Calculated properties

## MnCoB4 [Pmm2, orthorhombic]
PET-OMat-S (machine-learned potential) results
E_f: -0.25 eV/atom

## β-silver aluminate (010), 6.9 Å thick
DFT-PBEsol results
specific surface energy: 1.43 J/m²

## LuScSi2O7 [C2], neutral F interstitial, 33-atom cell
DFT-PBEsol results
net spin magnetic moment per cell: 0.993 Bohr magnetons
maximum local spin moment: 0.111 Bohr magnetons

## IrPd [R-3m], (11-20) surface, 8.2 Å film
DFT-PBEsol results
vacuum work function: 4.96 eV

## Al2AsSb [P3m1, trigonal], substitutional Sn on the Sb site, sublattice concentration 1/9
PET-OMAD-S+D3(BJ) (machine-learned potential) results
substitution energy: 1.08 eV

## HgGeBr3Cl3, atomically thin sheet
HSE06@PBE results
remark: doubtful
E_vac − E_CBM: 4.77 eV

## ZnTiMoO6 (010) [Cm, monoclinic], 7.3 Å thick
DFT (LDA) results
specific surface energy: 0.76 J/m²

## ThPd2H2 [P6/mmm], (11-20) surface, 9.2 Å film
MACE-MPA-0 (machine-learned potential) results
specific surface energy: 0.93 J/m²

## CoFe, (110) thin film, thickness of about 10 Å, with substitution of the outermost Fe by Ag
DFT-r2SCAN results
vacuum work function: 4.64 eV

## B2 CoTi (110), 12.7 Å thick
DFT-PBE results
degree of spin polarisation around EF: 32.94 %

## Ni3In2Sb2, (001) thin film, ≈10-Å-thick layer with the outermost Ni substituted by Au, indices in the ordered crystal's lattice basis
DFT-PBE results
vacuum work function: 4.53 eV

## MgZnSe2 (10-10) [P6_3mc, hexagonal], 10.6 Å thick
rVV10 results
E_vac − E_VBM: 6.10 eV

## In2PAs [I-42d, tetragonal]
DFT (LDA) results
remark: doubtful: it includes the strain energy of another functional's geometry
E_f: -0.22 eV/atom

## AgAl3 (11-20) [P-6m2, hexagonal], 7.2 Å thick
DFT-r2SCAN results
vacuum work function: 4.12 eV

## rock salt zirconium nitride (001) [Fm-3m, cubic], 6.8 Å thick
DFT-PBE results
density of states within about 0.2 eV of the Fermi energy: 0.313 states/eV per atom

## matlockite-type SrFBr [P4/nmm], (100) surface, 10.4 Å film
DFT-r2SCAN results
E_vac − E_VBM: 6.06 eV

## MgAs2O6 [P42/mnm], (100) surface, 4.5 Å film
HSE06@PBE results
E_vac − E_VBM: 9.73 eV

## CoB4 [Pnnm], (010) surface, 10.6 Å film
DFT-PBE results
density of states within about 0.2 eV of the Fermi energy: 0.395 states/eV per atom

## SnSi2Ge3 [I-4m2, tetragonal]
DFT-HSE06 results
calculated E_gap: 0.87 eV

## silver aluminum sulfide (11-20) [P3m1, trigonal], 5.2 Å thick
DFT-PBE results
E_vac − E_VBM: 5.53 eV

## rock salt calcium oxide (001) [Fm-3m, cubic], 11.9 Å thick
DFT-PBEsol results
specific surface energy: 0.72 J/m²
experimental value: CaO (Fm-3m): mean surface energy = 1.31 J/m² (296 K, total surface energy, heat of solution)

## Al5InAs3P3 [P1, triclinic]
DFT-PBEsol results
E_f: -0.45 eV/atom

## NbMo [R-3m, rhombohedral]
DFT-PBEsol results
a: 4.522 angstrom
c: 5.509 angstrom
D_calc: 9.642 g/cc
avg. NN distance rNN: 2.755 angstrom
mean separation ⟨d⟩ between molybdenum and its 8 closest neighbors: 2.764 angstrom

## Ni3Pt5GeSi7 [Pm, monoclinic]
DFT-r2SCAN results
mean atomic volume: 14.1 Å^3/atom

## HfSeS [Cm, monoclinic]
PBE+D3(BJ) results
mean atomic volume: 23.1 Å^3/atom

## tin carbide [P3m1, trigonal], substitutional N on the C site (site 1 of 3), sublattice concentration 1/12
DFT-PBE results
substitution energy: 0.00 eV

## WMoS4 [Cm, monoclinic], atomically thin sheet, layer number N = 1
PBE+D3(BJ) results
cleaving energy: 0.54 J/m²

## SrCaTi2O6 [I-42m, tetragonal], neutral Ca vacancy, 40 atoms/cell
DFT-PBEsol results
mean radial displacement of the defect's first coordination shell (positive outward): 0.181 angstrom
maximum atomic displacement in the host lattice: 0.233 angstrom

## LiPd2Sn [Fm-3m, cubic]
DFT-PBEsol results
density of states within about 0.2 eV of the Fermi energy: 0.399 states/eV per atom
average electron speed at the Fermi level: 8.628 10⁵ m/s

## Ga4AlSb5 (100) [Imm2, orthorhombic], 4.4 Å thick
DFT (LDA) results
remark: doubtful: it includes the strain energy of another functional's geometry
specific surface energy: 0.56 J/m²

## orthorhombic platinum monogermanide (001), 6.1 Å thick
DFT (LDA) results
vacuum work function: 4.87 eV

## titanium aluminide [P-6m2, hexagonal]
DFT-PBE results
E_f: -0.25 eV/atom
experimental value: TiAl (P4/mmm): formation enthalpy = -72.81 kJ/mol, or -0.3773 eV/atom